First-principles data

## ordered Hf1.5Zr0.5N (Amm2), pressurized to 15 GPa
GGA-PBEsol results
computed bandgap energy: 0.0 eV

## Y2HfTiO7 (C2/m), C2/m atomic arrangement with 100% mixed pairs
HSEsol results
computed bandgap energy: 5.8 eV

## RuIn3 (P42/mnm), +3% [001] uniaxial strain
r²SCAN results
computed bandgap energy: 0.4 eV

## AlB3P4 (Pmm2)
DFT-LDA results
remark: doubtful: the gap is so narrow that the bands may be crossed or inverted
computed bandgap energy: 0.1 eV

## Hf2ZrS5Se (P3m1), -0.75% (0001) biaxial strain
r²SCAN+D3(BJ) results
computed bandgap energy: 0.7 eV

## Fe3CoPt3Ni5 (Pmm2), -1.5% (001) biaxial strain
GGA-PBE results
computed bandgap energy: 0.0 eV

## GaBP2 (P-4m2), -2% (001) biaxial strain
B3LYP results
computed bandgap energy: 1.3 eV

## ordered K0.5Li0.5NbO3 (C2), +1.6% (001) biaxial strain
GGA-PBEsol results
computed bandgap energy: 3.4 eV

## SnGeSi2O8 (P1), +3% biaxial strain in the (001) plane, other dimensions held
HSE06@PBE results
computed bandgap energy: 4.9 eV

## HgSn2Zn3O6 (Pmm2), at 6 GPa
vdW-DF results
computed bandgap energy: 0.0 eV

## ordered ScIn0.5Ga0.5O3 (R3), -1.5% [1-100] uniaxial strain
DFT-LDA results
computed bandgap energy: 3.2 eV

## SnSSe (P2/m), +1% [001] uniaxial strain
PBE+D3(BJ) results
computed bandgap energy: 0.7 eV
measured: SnSSe (alloy, P-3m1): band gap = 1.59 eV (nanostructure, diffuse reflectance)